Calculated properties

compound, space group, case, method, remark, highest Γ-point phonon frequency [1/cm], expt.
kesterite Cu2ZnSnSe4, I-4, -, PBEsol, without LO-TO splitting, 222, "highest zone-centre phonon = 236 cm⁻¹ (powder, Raman)"
rock-salt magnesium telluride, -, under 2 GPa, r2SCAN, without LO-TO splitting, 166, "MgTe (phase not stated) at ambient pressure: zone-centre TO phonon = 235 cm⁻¹ (300 K, Raman spectroscopy)"
NiLaSb, F4̄3m, -, PET-OMat-S (machine-learned potential), without LO-TO splitting, 154, -
VPt3, Pm-3m, -, HSE06, without LO-TO splitting, 203, -
AlInB₂Sb₄, Pmm2, -, PBEsol, without LO-TO splitting, 504, -
Ga₂InBAs₄, Pm, -, r2SCAN, without LO-TO splitting, 553, -
AgAlS₂ (silver aluminum disulfide), P3m1, +1% isotropic strain within the (101̄0) plane, PBEsol, without LO-TO splitting, 440, -
KAcSe₂, R3̄m, -, PBEsol, without LO-TO splitting, 146, -
Ni₂Sc₂Ge, Immm, "+3% biaxial strain in (010), no Poisson relaxation", PBEsol, without LO-TO splitting, 255, -
B1 gallium(III) nitride, -, -, LDA, without LO-TO splitting, 261, GaN (F-43m): highest zone-centre phonon = 552 cm⁻¹
Cd2PtAg, P4/mmm, -, SevenNet-l3i5 (machine-learned potential), without LO-TO splitting, 164, -
layered hexagonal MoMgN₂, -, under 12 GPa, r2SCAN, without LO-TO splitting, 832, -